{"compound": "rhombohedral CB4Cl6O", "space_group": "R3m", "method": "DFT (LDA)", "calculated bandgap [eV]": 3.9}
{"compound": "rhombohedral CsRbBr2I4", "space_group": "R-3m", "method": "DFT (LDA)", "cell volume per atom [Å3/atom]": 36}
{"compound": "tetragonal calcium titanium oxide", "system": "+1.5% uniaxial strain along [110], other dimensions held", "method": "hybrid DFT (HSE06)", "remark": "without LO-TO splitting", "top zone-centre optical mode [cm⁻¹]": 851}
{"compound": "hexagonal ZrCuGa", "space_group": "P63/mmc", "method": "OFR2", "E_f [eV per atom]": -0.5}
{"compound": "trigonal Ba3CaHf2S8", "space_group": "P-3m1", "method": "DFT (r2SCAN)", "electron band mass [m_0]": 0.46}
{"compound": "rhombohedral Pt5Au3", "space_group": "R-3m", "method": "DFT (PBEsol)", "cell volume per atom [Å3/atom]": 16}
{"compound": "Cd4ZnSe5", "space_group": "I-4", "system": "-1.2% biaxial strain in the (001) plane", "method": "SevenNet-l3i5+D3(BJ) (machine-learned potential)", "cell volume per atom [Å3/atom]": 27}
{"compound": "SbCl5", "space_group": "P21/c", "method": "HSE06+D3", "calculated lowest direct bandgap [eV]": 3.165, "directionally averaged hole effective mass (harmonic mean) [m_0]": 2.852}
{"compound": "hexagonal NbCo2", "space_group": "P63/mmc", "system": "-4.5% biaxial strain in the (10-10) plane, other dimensions held", "method": "PET-OMat-S (machine-learned potential)", "energy relative to the unstrained structure [meV/atom]": 91.04, "mean biaxial stress (tension positive) [GPa]": -29.18}
{"compound": "LiNbO3-type zinc metatitanate", "method": "PET-OMat-S (machine-learned potential)", "GH [GPa]": 63.18, "VRH Young's modulus [GPa]": 168.2, "C11 [GPa]": 287.3, "C12 [GPa]": 150.8, "C13 [GPa]": 102.5, "C33 [GPa]": 231.6}
{"compound": "rhombohedral Be2Mg3Se2Te3", "space_group": "R3m", "system": "-2% biaxial strain in the (0001) plane", "method": "DFT (PBEsol)", "electron band mass [m_0]": 0.21}
{"compound": "TiSnS4", "space_group": "P2/m", "method": "r²SCAN+rVV10", "density of states N(E) averaged over approximately EF ± 0.2 eV [states/eV per atom]": 0.091}
{"compound": "TiTaCo5Pt", "space_group": "Pmm2", "method": "PET-OMat-S (machine-learned potential)", "remark": "without LO-TO splitting", "top zone-centre optical mode [cm⁻¹]": 269}
{"compound": "anatase titania", "space_group": "I41/amd", "system": "-1.5% uniaxial strain along [100]", "expt.": "unstrained TiO2 (anatase, I41/amd): smallest direct gap = 3.98 eV (experiment quoted from earlier work)", "method": "MS0", "calculated lowest direct bandgap [eV]": 3.034}
{"compound": "orthorhombic potassium ferrate(VI) (K2FeO4)", "space_group": "Cmcm", "method": "PBE0", "max. atomic spin moment ms [μB]": 1.536}
{"compound": "orthorhombic FePtPd3Cu3", "space_group": "Pmm2", "method": "EAM (force field)", "frequency of the lowest Γ-point optical mode (negative values denote imaginary frequencies) [cm⁻¹]": 100.1}
{"compound": "rhombohedral PbSnCd2Se4", "space_group": "R3m", "system": "on the lattice of PbSnZn2Se4", "method": "SG4", "calculated bandgap [eV]": 0.0}
{"compound": "trigonal nickel perrhenate (NiRe2O8)", "space_group": "P-3", "system": "spins 120° spiral", "method": "DFT (LDA)", "net magnetic moment μ [Bohr magnetons per atom]": 0.0}
{"compound": "orthorhombic RbTiPO5", "space_group": "Pna21", "system": "at 5 GPa", "expt.": "RbTiPO5 (Pna21) at ambient pressure: optical gap = 3.22 eV (along c, polarized transmission)", "method": "TASK", "calculated lowest direct bandgap [eV]": 4.148}
{"compound": "trigonal Ba3Ta2CrO9", "space_group": "P-3m1", "system": "+2% uniaxial strain along [0001]", "method": "r²SCAN-L", "density of states N(E) averaged over approximately EF ± 0.4 eV [states/eV per atom]": 0.156, "spin polarization near EF [%]": -66.42, "max. atomic spin moment ms [μB]": 2.364}
{"compound": "monoclinic C16H6S6", "space_group": "C2/c", "system": "at 6 GPa", "method": "rVV10", "electron band mass [m_0]": 1.83}
{"compound": "tetragonal Nb2Rh2InSb", "space_group": "I-42d", "method": "DFT (LDA)", "remark": "doubtful: it includes the strain energy of another functional's geometry", "E_f [eV per atom]": -0.4}
{"compound": "La2NiCdO6", "space_group": "R-3", "system": "R-3 order with 50% unlike pairs", "method": "DFT (PBEsol)", "E_f [eV per atom]": -2.1}
{"compound": "Pb2ZnSnTe4", "space_group": "P2/m", "method": "hybrid DFT (HSE06)", "calculated bandgap [eV]": 0.0}
{"compound": "cubic LaMg5", "space_group": "F-43m", "method": "hybrid DFT (HSE06)", "cell volume per atom [Å3/atom]": 26}
{"compound": "orthorhombic TiWMoCo5", "space_group": "Amm2", "method": "DFT (PBEsol)", "polycrystalline longitudinal elastic wave velocity vl [km/s]": 5.782, "shear sound speed (polycrystalline) [km/s]": 2.694, "Debye temperature from elastic constants [K]": 395.5}
{"compound": "monoclinic WNb4", "space_group": "C2/m", "method": "GAM", "density of states N(E) averaged over approximately EF ± 0.2 eV [states/eV per atom]": 1.174}
{"compound": "rhombohedral In2Ga2BSb5", "space_group": "R3m", "method": "DFT (r2SCAN)", "mass density [g/cm³]": 5.612, "mean nearest-neighbour distance [Å]": 2.590, "unit-cell edge length a [Å]": 4.340, "c lattice constant [Å]": 53.80, "Sb-site bond distance averaged over the first neighbor shell [Å]": 2.659}
{"compound": "orthorhombic nickel ditelluride (NiTe2)", "space_group": "Cmcm", "method": "vdW-DF3-opt2", "remark": "doubtful: it includes the strain energy of another functional's geometry", "relative total energy (R-3m phase taken as zero) [meV/atom]": 4.07}
{"compound": "rhombohedral KBe2BO3F2", "space_group": "R-3c", "system": "+2.25% shear strain between [11-20] and [0001]", "method": "DFT (r2SCAN)", "mean nearest-neighbour distance [Å]": 1.588, "shortest bond length from B to its first coordination sphere [Å]": 1.370, "maximum first-shell B–neighbour separation r_max [Å]": 1.372}
{"compound": "WNb2S6", "space_group": "P-6m2", "method": "DFT (LDA)", "cell volume per atom [Å3/atom]": 18}
{"compound": "tetragonal NbSbO5", "space_group": "P4/nmm", "system": "on the lattice of NbVO5", "method": "hybrid DFT (HSE06)", "calculated bandgap [eV]": 4.1}